- orthorhombic Cd$_7$S$_2$Se$_5$ (Immm), Immm configuration, 48% heteroatomic pairs: GGA-PBE a-axis lattice constant 4.003 Å, lattice parameter b 5.683 Å, unit-cell edge length c 28.12 Å, mass density 6.467 g/cm3, average nearest-neighbor distance ⟨d$_{NN}$⟩ 2.802 Å
- delafossite CuRhO$_2$ (R-3m): GGA-PBE (remark: without LO-TO splitting) highest phonon wavenumber at q = 0 (without LO–TO splitting) 655 cm^-1
- trigonal Se (selenium) (P3$_1$21), 1.5 GPa: SevenNet-l3i5+D3(BJ) (machine-learned potential) lowest zone-center optical phonon frequency (negative if imaginary) 90.93 cm^-1
- trigonal As$_2$SbTe$_3$ (P3m1): PET-OMat-S (machine-learned potential) (remark: doubtful: it includes the strain energy of another functional's geometry) ΔH$_f$ 0.0 eV atom⁻¹
- orthorhombic Ta$_2$NbSi$_6$ (C222), biaxial ε$_∥$ = +1.6%, (001) plane: GGA-PBE maximum first-shell Nb–neighbour separation r$_{max}$ 2.889 Å, out-of-plane strain ε$_⊥$ for the (001) orientation -0.522 %
- tetragonal KMgSb (P4/nmm), (001) in-plane biaxial strain of -3%, no out-of-plane cell relaxation: GGA-PBE average nearest-neighbor distance ⟨d$_{NN}$⟩ 3.120 Å, shortest K–neighbor distance in the first coordination shell 3.548 Å, maximum first-shell K–neighbour separation r$_{max}$ 3.779 Å
- M'-YTaO4 (P2/c), +6.75% shear strain between [010] and [100]: GGA-PBE energy relative to the unstrained structure 11.35 meV per atom, shear stress component 4.210 GPa
- monoclinic BiIn$_3$SeTe$_5$ (Cm): MACE-MPA-0+D3(BJ) (machine-learned potential) G$_{VRH}$ 12.55 GPa, VRH Young's modulus 33.79 GPa
- GeSi4C4Sn (P3m1), +2% biaxial strain in the (10-10) plane, other dimensions held: LDA electronic DOS in a window of about ±0.2 eV centered on the Fermi energy 0.109 states/eV per atom
- monoclinic ZrNbO$_4$ (P2$_1$/m): SevenNet-l3i5 (machine-learned potential) G$_{VRH}$ 40.50 GPa, VRH Young's modulus 113.0 GPa, VRH Poisson's ratio 0.395, polycrystalline longitudinal sound velocity 6.222 km/s, v$_t$ (polycrystal) 2.596 km/s, Debye temperature Θ$_D$ from the average sound velocity 388.2 K
- orthorhombic Zr$_5$CrN$_6$ (Pmmm): r²SCAN magnetic moment per atom 0.2 μB/atom
- ferroelectric LiNbO3 (R3c), -3% uniaxial strain along [1-100], other dimensions held: r2SCAN+D3(BJ) (remark: doubtful) m$_e$* 1.14 m₀
- HfSi5Ge6 (P-4m2): GGA-PBEsol volume per atom 22 A^3/atom
- rhombohedral Y$_2$O$_3$ (yttria) (R-3c), biaxial ε$_∥$ = -2.4%, (11-20) plane: PBE0@PBE calculated E$_{gap}$ 6.8 eV [measured: unstrained Y2O3 (Ia-3): band gap 5.6 eV (approximate)]
- rhombohedral SbNiO$_3$ (R-3c): GGA-PBE calculated E$_{gap}$ 0.0 eV
- tetragonal CSi$_9$ (I-4m2): MACE-MPA-0 (machine-learned potential) ΔH$_f$ 0.2 eV atom⁻¹
- wurtzite ZnS (P63mc), -1.6% biaxial strain in the (0001) plane: revPBE volume per atom 20 A^3/atom [measured: unstrained ZnS (P63mc): volume 19.81 Å³/atom (diffraction)]
- orthorhombic CdCO (I2$_1$2$_1$2$_1$), biaxial ε$_∥$ = +1%, (001) plane: GGA-PBE energy relative to the unstrained structure 0.280 meV per atom, average in-plane stress (tensile positive) 0.254 GPa
- PbSe2O5 (P21/c), -0.5% uniaxial strain along [010]: r²SCAN m$_e$* 1.66 m₀
- orthorhombic InAlPAs (Pmm2): GGA-PBE a-axis lattice constant 4.107 Å, lattice parameter b 4.137 Å, unit-cell edge length c 5.846 Å, mass density 4.140 g/cm3, average nearest-neighbor distance ⟨d$_{NN}$⟩ 2.476 Å, shortest Al–neighbor distance in the first coordination shell 2.422 Å
- monoclinic B$_6$N$_5$Sb (Cm): GFN1-xTB (tight binding) volume per atom 8 A^3/atom
- orthorhombic BC$_2$P (P222$_1$), ε_[100] = -1.2%, uniaxial: GGA-PBE a-axis lattice constant 4.008 Å, lattice parameter b 4.087 Å, unit-cell edge length c 4.045 Å, mass density 3.299 g/cm3, average nearest-neighbor distance ⟨d$_{NN}$⟩ 1.707 Å, shortest C–neighbor distance in the first coordination shell 1.655 Å
- InGa3AlSb5 (Imm2): GGA-PBE maximum first-shell In–neighbour separation r$_{max}$ 2.833 Å
- SnGeSe$_2$, atomically thin sheet, biaxially strained in plane by +3.6%: HSEsol calculated E$_{gap}$ 1.7 eV